Computed values

Na4MgSi2Se6 (space group C2), neutral Mg_Na (site 3 of 4), 26-atom supercell; TPSS; calculated widest band gap in the vicinity of the Fermi level 2.564 eV; calculated electronic gap between occupied and empty levels 0.026 eV [measured: undoped Na4MgSi2Se6 (C2): band gap 2.85 eV (UV-vis-NIR diffuse reflectance)]
K2Ca2SbBi (space group P4mm), As_Bi, 1 of 4 replaced; DD-r2SCANH; calculated widest band gap in the vicinity of the Fermi level 2.396 eV; calculated electronic gap between occupied and empty levels 2.396 eV
Cd2Hg3ZnS6 (space group P3m1), neutral V_S (site 5 of 6), 48-atom supercell; DD-r2SCANH; calculated widest band gap in the vicinity of the Fermi level 1.528 eV; calculated electronic gap between occupied and empty levels 1.528 eV
cubic lanthana, Sr_La (site 1 of 2), 1 of 16 replaced; HSE06; calculated widest band gap in the vicinity of the Fermi level 4.909 eV; calculated electronic gap between occupied and empty levels 0.000 eV [measured: La2O3 (C-form, Ia-3): optical gap 5.6 eV (film, onset of strong absorption, UV absorption edge)]
tungstenite (tungsten disulfide) (space group P63/mmc); HSE06+D3(BJ); calculated widest band gap in the vicinity of the Fermi level 1.534 eV; calculated electronic gap between occupied and empty levels 1.534 eV [measured: band gap 1.4 eV (layered van der Waals crystal, 300 K, ionic liquid-gated ambipolar transistor transfer curves)]
Cd3ZnS4 (space group P-4m2); LDA; calculated widest band gap in the vicinity of the Fermi level 1.099 eV; calculated electronic gap between occupied and empty levels 1.099 eV
In4GaPAs4 (space group Cm), Sb substituting for As (site 4 of 4), 12.5% Sb; r2SCANh+SOC; calculated widest band gap in the vicinity of the Fermi level 0.632 eV; calculated electronic gap between occupied and empty levels 0.632 eV
GaAl5N6 (space group P3m1); AM05; calculated widest band gap in the vicinity of the Fermi level 3.608 eV; calculated electronic gap between occupied and empty levels 3.608 eV
geikielite (magnesium titanate) (space group R-3), W_Ti, 1 of 8 replaced; PBEsol+U; calculated widest band gap in the vicinity of the Fermi level 3.272 eV; calculated electronic gap between occupied and empty levels 0.000 eV [measured: undoped MgTiO3 (R-3): band gap 3.7 eV (298 K)]
ordered Sn0.125Ge0.25Si0.625 (space group Pmm2), Ga_Ge (site 2 of 2), 1 of 8 replaced; HSE06; calculated widest band gap in the vicinity of the Fermi level 0.694 eV; calculated electronic gap between occupied and empty levels 0.000 eV
Ag2ZnGeSe4 (space group I-4), Cl substituting for Se, 1 in 16; HSE06; calculated widest band gap in the vicinity of the Fermi level 0.644 eV; calculated electronic gap between occupied and empty levels 0.644 eV; total magnetic moment per cell 1 Bohr magnetons; max. atomic spin moment ms 0.233 Bohr magnetons
Ba2MgB2O6 (space group R-3m); HSE06; calculated widest band gap in the vicinity of the Fermi level 6.553 eV; calculated electronic gap between occupied and empty levels 6.553 eV
Cd6SSe2Te3 (space group P-4m2), neutral Cd_Te (site 1 of 2), 24-atom supercell; PBEsol; calculated widest band gap in the vicinity of the Fermi level 0.238 eV
ilmenite-type zinc metastannate, Cd_Sn, 12.5% Cd-doped; HSE06; calculated widest band gap in the vicinity of the Fermi level 1.950 eV; calculated electronic gap between occupied and empty levels 1.224 eV; total magnetic moment per cell 2 Bohr magnetons; max. atomic spin moment ms 0.304 Bohr magnetons [measured: undoped ZnSnO3 (R-3): band gap 3.7 eV (powder, optical absorption)]
kaliochalcite (KH3Cu2S2O10), neutral V_Cu, 36-atom supercell; PBEsol; calculated widest band gap in the vicinity of the Fermi level 3.949 eV; calculated electronic gap between occupied and empty levels 0.130 eV
SbSe2 (space group C2/m); r2SCAN+D3(BJ); calculated widest band gap in the vicinity of the Fermi level 0.947 eV; calculated electronic gap between occupied and empty levels 0.947 eV